Computed values

formula & space group & case & experiment & method & remark & result \\
\hline
AgRbTe & #187 & - & - & LDA & - & formation energy -0.6 eV atom⁻¹ \\
AuCu2PdPt & #8 & - & - & r2SCAN & - & minimum first-shell distance around Pt 2.621 Å; largest Pt–ligand distance in the first coordination shell 2.794 Å \\
GaIrSc & #187 & - & - & PBEsol & - & density of states N(E) averaged over approximately EF ± 0.2 eV 0.571 states/eV per atom; average Fermi velocity 4.728 10⁵ m/s; GH 45.78 GPa; E_Hill 125.0 GPa; c11 281.8 GPa; c12 191.4 GPa \\
L21 Co2FeSn & - & - & - & PET-OMat-S (machine-learned potential) & - & lowest optical-branch frequency at the BZ center (negative for an imaginary mode) 173.4 cm-1 \\
SiTi3 & #223 & - & - & HSE06 & - & density of states N(E) averaged over approximately EF ± 0.2 eV 1.113 states/eV per atom \\
TiRh4 & I4/mmm & on the lattice of CrRh4 & - & LDA & - & density of states N(E) averaged over approximately EF ± 0.2 eV 1.106 states/eV per atom \\
CuGa5Y & #123 & - & - & HSE06 & - & atomic volume 18 Å^3/atom \\
SiS2 & P3221 & - & SiS2 (bulk chain structure of edge-sharing tetrahedra, Ibam): highest zone-centre phonon = 630 cm⁻¹ (Raman) & HSE06 & without LO-TO splitting & highest phonon wavenumber at q = 0 (without LO–TO splitting) 554 cm-1 \\